Simulation summary

According to GGA-PBE, the neutral tungsten vacancy (site 1 of 2) in W3MoSi8 (space group P2/m) (24-atom cell) has a DOS within ~0.4 eV of E_F of 0.127 states/eV per atom. At the GGA-PBE level, the (100) surface plane of VCoCu (space group I4mm) (7.5 Å film) shows a computed bandgap of 0.00 eV. According to BLYP, the (010) surface plane of Pd2SiGe (space group Pmc21) (18.5 Å film) has a computed bandgap of 0.00 eV. According to TPSS, Hf3Nb2Al3 (space group P63/mcm) has a DOS within ~0.4 eV of E_F of 0.707 states/eV per atom. At the PBEsol+D3(BJ) level, LiAgBi2O6 (space group R3) (remark: doubtful: it includes the strain energy of another functional's geometry) shows a formation energy from the elements of -0.98 eV/atom. According to PBE+D3(BJ), TaWS4 (space group P1) has a cell volume per atom of 17.9 Å^3/atom. According to PET-OMAD-S (machine-learned potential), the (11-20) surface plane of GaAlNAs (space group P3m1) (7.2 Å film) has a specific surface energy of 0.19 J/m2. At the GGA-PBEsol level, the (100) surface plane of In2Al3As5 (space group Imm2) (6.2 Å film) shows a computed bandgap of 0.35 eV. At the GGA-PBE level, the (100) surface plane of Fe2Co (space group Fmmm) (5.7 Å film) shows a spin polarisation in the vicinity of the Fermi level of -66.23 % and a largest local magnetic moment (spin contribution) of 2.911 μ_B. At the GGA-PBE level, the (110) surface plane of gallium monophosphide (17.3 Å film) shows an EA of 4.16 eV. When it is measured, the electron affinity is 3.74 eV ((110) face, photoemission ionisation energy less the band gap). According to PW91, the (11-20) surface plane of CdZnTe2 (space group R3m) (9.0 Å film) (remark: doubtful: it includes the strain energy of another functional's geometry) has a specific surface energy of 0.19 J/m2. At the HSE06@PBE level, Ca2WSeO8 (space group I-4) shows a computed bandgap of 5.66 eV. At the GGA-PBEsol level, a silicon-for-antimony substitution in Ag3Sb (space group Pmmn) (under +2% of biaxial strain in the (010) plane, 25% Si) shows a unit-cell edge length a of 4.893 Å, a b lattice parameter of 5.678 Å, a c of 5.356 Å, a doped-site bond distance d_avg, averaged over the 12 nearest neighbours of 2.916 Å and a volumetric strain based on volume per atom of -1.931 %. According to PET-OMAD-S (machine-learned potential), YSc2InN4 (space group I4/mmm) has a cell volume per atom of 12.4 Å^3/atom. At the WC level, IrNi2CuPtAl5 (space group Cm) (remark: doubtful: it includes the strain energy of another functional's geometry) shows an excess enthalpy over a mechanical mixture of Cm IrNi2Cu2Al5 and Cm IrNi2Pt2Al5 of 2.140 meV/atom. According to PET-OMAD-S (machine-learned potential), Sc2Bi2As3I3 (space group C2/m) (remark: doubtful: it includes the strain energy of another functional's geometry) has a formation energy from the elements of -0.74 eV/atom. At the GGA-PBEsol level, FeCu3Co4Mn4Ni4 (space group I4mm) shows a net magnetic moment μ of 1.31 μB/atom. At the GGA-PBEsol level, a (100) film of TaW (about 8 Å thick, with Ti for the outermost Ta) shows a DOS within ~0.2 eV of E_F of 1.272 states/eV per atom. At the PBE+D3 level, the (100) surface of Al2BP3 (space group I-4m2) (5.4 Å film) shows a vacuum work function of 5.39 eV. At the GGA-PBE level, the (010) surface plane of sinoite (disilicon dinitride oxide) (11.1 Å film) shows a mean NN distance of 1.660 Å, a distance between the top and bottom atomic planes of the slab of 9.768 Å and a smallest interatomic separation of 1.612 Å. At the r²SCAN level, an isolated sheet of Ta2Sn2Se5S3 (remark: doubtful) shows a vacuum work function of 5.31 eV. According to PET-OMat-S (machine-learned potential), a neutral manganese-on-palladium antisite defect in MnPd2Li (space group Fm-3m) (32-atom cell, from the pure elements) has a formation energy of 1.73 eV. According to GGA-PBE, TiTa2Nb2N5 (space group C2/m) (remark: doubtful: it includes the strain energy of another functional's geometry) has a formation energy from the elements of -1.22 eV/atom. According to LDA (VWN), an iodine-for-tellurium substitution (next to 1 Bi and 2 Sb) in a sheet of Bi2Sb2SeTe5 (20% I) has a computed width of the largest electronic gap close to E_F of 0.520 eV and a computed HOMO-LUMO energy gap ΔE_HL of 0.000 eV.